Calculated properties

When Ga3AlO6 (Cm) is calculated with PBE+SOC, the computed direct gap Eg,dir is 2.400 eV. When Al0.5Ga1.5O3 (alloy, monoclinic beta, C2/m) is measured, the band gap is 5.15 eV (film, XPS energy loss onset). When In2SeS (P-3m1) (P3m1 order with 0% unlike pairs) is calculated with PET-OMat-S+D3(BJ) (machine-learned potential), the energy relative to the P-6m2 ordering with 33% unlike pairs is 0.018 meV atom⁻¹. When In2GaAs3 (P3m1, #156) is calculated with DFT-PBE, the c44 is 25.31 GPa. We ran AM05 on PbSi9 (I-4, #82) (remark: doubtful: it includes the strain energy of another functional's geometry) and found that its E_f is 0.11 eV/atom. When Mo3Co3Ge2Si (P-6, #174) is calculated with MACE-MPA-0 (machine-learned potential), the frequency of the lowest Γ-point optical mode (negative values denote imaginary frequencies) is 73.06 cm^-1. When SiO2 (silica) (Cc, #9) is calculated with DFT-PBEsol, the shortest bond length from Si to its first coordination sphere is 1.612 Å and the maximum first-shell Si–neighbour separation r_max is 1.621 Å. We ran DFT (LDA) on InSb3Te6 (R3m, #160) and found that its average volume per atom is 30.8 Å³/atom. When Ba2ZrSnO6 (P4/mmm, #123) is calculated with LAK (remark: doubtful: it includes the strain energy of another functional's geometry), the E_f is -3.05 eV/atom.